First-principles data

compound & symmetry & experiment & functional & volume per atom [A^3/atom] \\
\hline
LiMgHf$_{2}$Al$_{2}$ & P$\bar{4}$m2 & - & PBE & 19.3 \\
AcPdGa$_{3}$ & Cmcm & - & r²SCAN & 20.8 \\
FeBrCl & P222$_{1}$ & - & r2SCAN+rVV10 & 26.6 \\
epsilon-Cu$_{3}$Sb & - & - & r²SCAN & 14.6 \\
Rb$_{2}$ZrF$_{6}$ & P$\bar{3}$m1 & volume 17.60 Å³/atom (diffraction) & r²SCAN & 17.2 \\
GdY$_{2}$Cd$_{3}$ & P4/mmm & - & r²SCAN & 26.3 \\
GdNi$_{4}$Au & F$\bar{4}$3m & - & r²SCAN & 14.0 \\
TbSc$_{2}$ZrP$_{4}$ & I4/mmm & - & r²SCAN & 19.8 \\
Sm2SeF4 & R-3m & - & r²SCAN & 15.2 \\
Sr$_{2}$PdAu & P2$_{1}$/m & - & r²SCAN & 28.3 \\
ThZr$_{3}$Sb & Cmcm & - & r2SCAN+rVV10 & 26.0 \\
Ac$_{2}$BiI$_{2}$ & P$\bar{3}$m1 & - & vdW-DF-cx & 42.7 \\